According to r2SCAN meta-GGA, Cl5Na2Pd in P-1 (no spin) has a cell volume per atom of 24.6 A^3/atom.
According to GGA-PBE, GdPS in Pnma has a cell volume per atom of 20.2 A^3/atom.
At the r2SCAN meta-GGA level, Be2GaBS5 in P1 shows a cell volume per atom of 16.3 A^3/atom.
According to r2SCAN+U, CCTO (calcium copper titanium oxide) has a cell volume per atom of 10.1 A^3/atom. In the lab, it shows a volume of 10.15 Å³/atom (diffraction).
At the r2SCAN+rVV10 level, Si2Te5Tl2 in C2/c shows a cell volume per atom of 34.3 A^3/atom.
According to rev-vdW-DF2, caesium hexachlorotantalate in C2/c has a cell volume per atom of 28.5 A^3/atom.
At the r2SCAN meta-GGA level, Ge4La3Pd4 in Immm shows a cell volume per atom of 21.4 A^3/atom.
At the r2SCAN meta-GGA level, Li5Zn2Ge2 in P-3m1 (no spin) shows a cell volume per atom of 14.2 A^3/atom.
According to GGA-PBE, CaGa2Ni in Cmcm has a cell volume per atom of 18.4 A^3/atom. Measurements on it find a volume of 18.29 Å³/atom (293 K, diffraction).
At the r2SCAN+rVV10 level, BrIrSe in Pmmn shows a cell volume per atom of 23.2 A^3/atom.
According to r2SCAN+rVV10, Cu5Ta2S8 in I-4m2 has a cell volume per atom of 19.3 A^3/atom.
At the r2SCAN meta-GGA level, Cu3Sb4Y3 in I-43d shows a cell volume per atom of 21.9 A^3/atom.
At the rev-vdW-DF2 level, P2SbTh2 in P4/nmm shows a cell volume per atom of 25.2 A^3/atom.
At the r2SCAN meta-GGA level, Y2GaAs in Pmmn shows a cell volume per atom of 24.4 A^3/atom.
At the r2SCAN meta-GGA level, Dy4Te3S4 in C2/m shows a cell volume per atom of 27.7 A^3/atom.
At the r2SCAN+rVV10 level, ordered LiTa0.5Nb0.5Se2 in P-6m2 shows a cell volume per atom of 18.0 A^3/atom.
At the r2SCAN meta-GGA level, Co4FeGa2Mo in P4/mmm shows a cell volume per atom of 12.0 A^3/atom.
According to r2SCAN+rVV10, Sn16ICl8F55 in Pm has a cell volume per atom of 16.9 A^3/atom.
According to r2SCAN meta-GGA, Li3FeN2 in Pm has a cell volume per atom of 9.1 A^3/atom.
According to r2SCANh, Cd4Se6Si in Cc has a cell volume per atom of 26.6 A^3/atom. When it is measured, the volume is 25.83 Å³/atom (diffraction).
At the r2SCAN+rVV10 level, SnAsTe in P-3m1 shows a cell volume per atom of 27.0 A^3/atom.
At the r2SCAN+rVV10 level, WO3 in I222 shows a cell volume per atom of 12.9 A^3/atom. As measured, WO3 (P21/c) has a volume of 13.24 Å³/atom (diffraction).
At the HSE06 hybrid DFT level, NaZrSe2 in R-3m shows a cell volume per atom of 22.4 A^3/atom.
At the HSEsol level, Al7Se10 in R32 shows a cell volume per atom of 25.2 A^3/atom.